DFT results

rock-salt yttrium monosulphide
functional: DFT (LDA)
volume: 19.7 Å³ per atom
measured: volume 20.65 Å³/atom (diffraction)